Simulation summary

Within r2SCAN, Ge substituting for Sb in Mg3AsSb (Pmm2) (25% Ge) is found to have a length of lattice vector a of 4.243 Å, a cell length b of 4.614 Å, a unit cell dimension c of 6.541 Å, a mean distance between the dopant and its 6 nearest neighbours of 2.701 Å and a per-atom volume change ΔV/V_0 of -2.742 %.
Within rev-vdW-DF2, Ge4SSe3 (Pmc21) is found to have a length of lattice vector a of 3.840 Å, a cell length b of 8.723 Å, a unit cell dimension c of 10.91 Å, a density of 5.085 g/cc, an avg. NN distance r_NN of 2.542 Å and an average interlayer distance d of 5.455 Å.
α-SnS (Pnma) was studied in PBE, where its length of lattice vector a equals 11.51 Å, its cell length b equals 4.027 Å, its unit cell dimension c equals 4.438 Å, its density equals 4.868 g/cc, its avg. NN distance r_NN equals 2.650 Å and its shortest interatomic distance equals 2.650 Å. Experiment gives it a = 11.19, b = 3.98, c = 4.33 Å (295 K, synchrotron powder XRD, on the paper's own axes) and a density of 5.08 g/cm³ (288 to 298 K).
Within PBE, B4 ZnO is found to have a length of lattice vector a of 3.287 Å and a unit cell dimension c of 5.306 Å. Experiment gives it a = 3.25 Å (wurtzite, bulk).
The Au_Pt defect in monoclinic CoPtNiAl3 (C2/m) (1 in every 4 substituted) was studied in PBE, where its length of lattice vector a equals 8.248 Å, its cell length b equals 6.176 Å, its unit cell dimension c equals 6.511 Å, its mean distance between the dopant and its 14 nearest neighbours equals 2.781 Å and its per-atom volume change ΔV/V_0 equals 1.022 %.
Within PBEsol, trigonal InAl2As3 (P3m1) (-1% biaxial epitaxial strain on (0001), i.e. {111} referred to the cubic parent cell) is found to have a length of lattice vector a of 4.069 Å and a unit cell dimension c of 10.12 Å.
rhombohedral YSc2Al2N5 (R3m) was studied in r2SCAN, where its length of lattice vector a equals 3.132 Å and its unit cell dimension c equals 38.08 Å.
Within PBE, orthorhombic ordered Ga0.75Al0.25P (Amm2) is found to have a length of lattice vector a of 3.895 Å, a cell length b of 7.789 Å, a unit cell dimension c of 11.01 Å, a density of 3.580 g/cc, an avg. NN distance r_NN of 2.383 Å and a mean nearest-neighbour (NN) distance of gallium for a coordination number of 4 of 2.386 Å.
Within PBEsol, the C_N defect (site 1 of 6) in trigonal Ga3AlN3As (P3m1) (C doping level: 5.56%) is found to have a length of lattice vector a of 3.329 Å, a unit cell dimension c of 22.66 Å, a mean distance between the dopant and its 4 nearest neighbours of 1.971 Å and a per-atom volume change ΔV/V_0 of -0.063 %.
Within PBEsol, InAl3N4 (Cm) is found to have a length of lattice vector a of 11.78 Å, a cell length b of 3.206 Å, a unit cell dimension c of 5.575 Å, a density of 4.491 g/cc, an avg. NN distance r_NN of 1.921 Å and an angle β between the conventional lattice vectors a and c of 117.8 °.
Within PBEsol, LiAlSi (P4/nmm) is found to have a length of lattice vector a of 3.976 Å, a unit cell dimension c of 6.619 Å, a density of 1.968 g/cc, an avg. NN distance r_NN of 2.579 Å and a shortest interatomic distance of 2.542 Å.
Within PBEsol, In3PAs2 (Imm2) is found to have a length of lattice vector a of 4.256 Å, a cell length b of 12.77 Å and a unit cell dimension c of 6.012 Å.
Ir (Cmcm) was studied in PBEsol, where its length of lattice vector a equals 2.719 Å, its cell length b equals 4.714 Å, its unit cell dimension c equals 4.414 Å, its density equals 22.56 g/cc, its avg. NN distance r_NN equals 2.708 Å and its mean nearest-neighbour (NN) distance of iridium for a coordination number of 12 equals 2.715 Å. Experiment gives Ir (fcc, Fm-3m) a density of 22.56 g/cm³.
Within r2SCAN, orthorhombic MgZnSiO4 (Imma) is found to have a length of lattice vector a of 5.617 Å, a cell length b of 5.757 Å and a unit cell dimension c of 8.475 Å.
The Si_P defect (site 2 of 3) in trigonal In4Ga2P3As3 (P3m1) (1 in every 9 substituted) was studied in PBEsol, where its length of lattice vector a equals 4.133 Å, its unit cell dimension c equals 20.31 Å, its mean distance between the dopant and its 4 nearest neighbours equals 2.490 Å and its per-atom volume change ΔV/V_0 equals 0.329 %.
Within PBE, rhombohedral PbCdTe2 (R-3m) is found to have a length of lattice vector a of 4.507 Å and a unit cell dimension c of 21.73 Å.
The Ge_Ga defect (site 3 of 5) in triclinic Ga5AlAs4Sb2 (P1) (1 in every 10 substituted) was studied in r2SCAN, where its length of lattice vector a equals 4.149 Å, its cell length b equals 7.184 Å, its unit cell dimension c equals 10.93 Å, its mean distance between the dopant and its 4 nearest neighbours equals 2.558 Å and its per-atom volume change ΔV/V_0 equals 1.290 %.
Ga6P5As (Pmm2) was studied in PBE, where its length of lattice vector a equals 3.923 Å, its cell length b equals 11.77 Å and its unit cell dimension c equals 5.534 Å.
Within PBEsol, monoclinic Tl2PbSnTe4 (C2/m) is found to have a length of lattice vector a of 14.90 Å, a cell length b of 4.469 Å, a unit cell dimension c of 7.711 Å, a density of 8.166 g/cc, an avg. NN distance r_NN of 3.106 Å and an angle β between the conventional lattice vectors a and c of 99.57 °.
hexagonal InGaO3 (P6_3/mmc) was studied in PBE, where its length of lattice vector a equals 3.365 Å and its unit cell dimension c equals 12.21 Å. Experiment gives InGaO3 (P63/mmc) a = 3.31, c = 12.039 Å (database record of J. Inorg. Nucl. Chem. 30).
Zn substituting for Co in Heusler TiCo2Sn (Fm-3m) (1 in 16) was studied in PBEsol, where its length of lattice vector a equals 6.025 Å, its mean distance between the dopant and its 8 nearest neighbours equals 2.657 Å and its per-atom volume change ΔV/V_0 equals 1.087 %.
triclinic MgLa6In (P1) was studied in PBE, where its length of lattice vector a equals 3.751 Å, its cell length b equals 6.846 Å, its unit cell dimension c equals 11.13 Å, its density equals 5.975 g/cc, its avg. NN distance r_NN equals 3.409 Å and its mean nearest-neighbour (NN) distance of indium for a coordination number of 12 equals 3.573 Å.
Within LDA, the Sr_Na defect in orthorhombic NaGe3P3 (Pmc2_1) (1 in every 4 substituted) is found to have a length of lattice vector a of 3.681 Å, a cell length b of 8.109 Å, a unit cell dimension c of 10.15 Å, a mean distance between the dopant and its 6 nearest neighbours of 3.058 Å and a per-atom volume change ΔV/V_0 of 1.069 %.
The Sb_Si defect in rhombohedral ZnSiO3 (R32) (1 in every 8 substituted) was studied in PBE, where its length of lattice vector a equals 5.047 Å, its unit cell dimension c equals 13.02 Å, its mean distance between the dopant and its 6 nearest neighbours equals 2.120 Å and its per-atom volume change ΔV/V_0 equals 4.116 %.